Calculated properties

Q: What does r²SCAN give for KTl2ReF8 [P2/m]?
A: The E above hull is 80 meV per atom, the cohesive energy (E_coh) is 3.96 eV/atom, the density is 5.29 g cm⁻³ and the heat of formation with spin-orbit effects included is -2.301 eV/atom.

Task: estimate the r²SCAN result for Pa3SiN6 [Cmc21].
Answer: total spin mag. moment incl. SO coupling 0.93 μB per formula unit

Task: estimate the r²SCAN result for Co₂PtS₄ [Fd3̄m] (remark: metallic, and in good metals electrons carry most of the heat).
Answer: B/G ratio 4.22, speed of longitudinal sound waves 5.26 km s⁻¹, shear wave velocity 2.23 km s⁻¹, Debye velocity 2.52 km s⁻¹, Debye temperature 302 K and minimum lattice thermal conductivity κ_min 0.88 W m⁻¹ K⁻¹

Q: What does r2SCAN+rVV10 give for C12H21NO3S [P21]?
A: The calculated direct band gap is 5.07 eV.

Task: estimate the r2SCAN with spin–orbit coupling result for Ag₂HfF₆ [P6̄2m].
Answer: r²SCAN bandgap including SOC 2.81 eV

Q: What does r²SCAN give for Ca₂Ru₂Rh₃B₄ [Fmmm]?
A: The ruthenium 4d occupation number per atom is 7.4, the normalized first moment of the occupied Ru 4d projected density of states about E_F is -2.78 eV, the rhodium 4d occupation number per atom is 8.3, the normalized first moment of the occupied Rh 4d projected density of states about E_F is -2.72 eV, the boron 2p occupation number per atom is 2.4 and the normalized first moment of the occupied B 2p projected density of states about E_F is -3.65 eV.

Task: estimate the r²SCAN result for Sc₃Ru₂Pd [P4/mmm].
Answer: average net Bader charge per Sc atom 1.51 e, average net Bader charge per Ru atom -1.60 e and average net Bader charge per Pd atom -1.35 e

Task: estimate the r²SCAN result for NbCoAl [P-62m].
Answer: real part of the dielectric function at 633 nm 7.4 and optical dielectric constant (imaginary part, 633 nm) 31

Q: What does r2SCAN with spin–orbit coupling give for Na₄Ca₂SiP₄ [Cc]?
A: The SOC-induced valence-band spin splitting is 0.00 meV and the conduction-band spin splitting Δ_c is 0.00 meV.

Task: estimate the r²SCAN result for Fe₆Zn₂Ga [C2/m].
Answer: gallium 4p occupation number per atom 3.0 and normalized first moment of the occupied Ga 4p projected density of states about E_F -3.81 eV

Task: estimate the r²SCAN result for TiAl2Si [I4/mmm] (remark: metallic, and in good metals electrons carry most of the heat).
Answer: κ_el at 300 K from the Wiedemann–Franz relation 25 W m⁻¹ K⁻¹, B/G ratio 1.35, speed of longitudinal sound waves 8.28 km s⁻¹, shear wave velocity 5.05 km s⁻¹, Debye velocity 5.58 km s⁻¹, Debye temperature 676 K and minimum lattice thermal conductivity κ_min 1.7 W m⁻¹ K⁻¹

Q: What does HSE give for Ca(HF)(AsF6)2 [P21/c]?
A: The calculated E_g is 8.05 eV.

Task: estimate the r2SCAN+rVV10 shifted to the HSE06 gap result for C₇H₉N₃S [P2₁/c].
Answer: absorption threshold for vertical transitions at α = 1 μm⁻¹ 4.41 eV, calculated optical absorption onset relative to E_g 0.06 eV, absorption threshold for vertical transitions at α = 10 μm⁻¹ 4.62 eV, optical absorption coefficient for vertical transitions at a wavelength of 589 nm 0.00 per μm and ideal solar cell efficiency for a 0.5 μm thick absorber with direct absorption only 0.0 %

Q: What does r²SCAN give for K2NiF4-type Sr₂HfO₄?
A: The average Bader volume per Sr atom is 17.5 Å³, the average Bader volume per Hf atom is 9.5 Å³ and the average Bader volume per O atom is 15.5 Å³.

Task: estimate the r²SCAN result for K₃Pd₂H₄ [Cmcm].
Answer: ρλ along the worst axis 59.8 ×10⁻¹⁶ Ω m²

Q: What does r2SCAN+rVV10 give for Tl₆I₅Br [C2/m]?
A: The hole mass m_h at 4 degrees from [101̄] is 0.38 m_0, the hole mass m_h at 4 degrees from [101] is 0.41 m_0 and the b-axis hole effective mass is 0.44 m_0.

Task: estimate the r²SCAN result for ScMnCoP₂ [I4̄m2].
Answer: modulus of the manganese nuclear quadrupole coupling e²Qq/h 0.891 MHz, highest nuclear quadrupole resonance frequency of manganese 0.267 MHz, electric field gradient V_zz at Co -0.56 ×10²¹ V/m², cobalt electric field gradient (EFG) asymmetry parameter 0.00, modulus of the cobalt nuclear quadrupole coupling e²Qq/h 5.64 MHz and highest nuclear quadrupole resonance frequency of cobalt 1.21 MHz

Task: estimate the r²SCAN result for TiTaMoGa [P4mm].
Answer: average Bader volume per Ti atom 10.7 Å³, average Bader volume per Ta atom 16.4 Å³, average Bader volume per Mo atom 19.1 Å³ and average Bader volume per Ga atom 18.2 Å³

When RbPbI3 (Pnma) is measured, the electronic permittivity is 4.82 (film, refractive index from interference).
Task: estimate the r2SCAN shifted to the HSE06 gap with spin–orbit coupling result for NH4CdCl3-type RbPbI₃.
Answer: refractive index extrapolated to infinite wavelength 2.28, electronic dielectric constant 5.19, refractive index at 589 nm 2.52, long-wavelength refractive-index anisotropy 0.085, 589 nm birefringence 0.129 and absorption threshold for vertical transitions at α = 1 μm⁻¹ 2.50 eV

Task: estimate the r2SCAN+rVV10 result for C₄H₁₀Co₂Cs₂O₁₂P₄ [P2₁/c].
Answer: distance between the nearest hydrogen and carbon atoms 1.09 angstrom, distance between the nearest hydrogen and oxygen atoms 1.09 angstrom, distance between the nearest phosphorus and oxygen atoms 1.53 angstrom, distance between the nearest cobalt and oxygen atoms 1.93 angstrom and distance between the nearest cesium and oxygen atoms 2.99 angstrom

Q: What does r²SCAN give for CaAuInAl [Cmc21]?
A: The gold 5d occupation number per atom is 9.6, the normalized first moment of the occupied Au 5d projected density of states about E_F is -5.40 eV, the indium 5s occupation number per atom is 1.3, the normalized first moment of the occupied In 5s projected density of states about E_F is -5.83 eV, the indium 5p occupation number per atom is 2.6 and the normalized first moment of the occupied In 5p projected density of states about E_F is -2.88 eV.

Q: What does r2SCAN with spin–orbit coupling give for CsNaB₂Cl₈ [P3̄]?
A: The SOC-induced valence-band spin splitting is 0.00 meV, the k-linear spin-splitting coefficient of the valence band is 0.00 eV Å, the conduction-band spin splitting Δ_c is 0.00 meV and the linear spin-splitting coefficient of the conduction band is 0.00 eV Å.

Q: What does r2SCAN+rVV10 give for Cs2TlIrBr6 [Fm-3m]?
A: The atomic volume is 34.1 A^3/atom.

Task: estimate the r2SCAN+rVV10 result for RbFe₂Te₃ [Cmcm].
Answer: tellurium 5p occupation number per atom 4.7 and band center ε_5p − E_VBM of occupied Te states -2.38 eV